Benchmark for C6H20N2O8P2 (P21/c)

Volume
- calculated, r2SCAN+rVV10: 7.94 Å³/atom
- experiment: 8.25 Å³/atom (293 K, diffraction)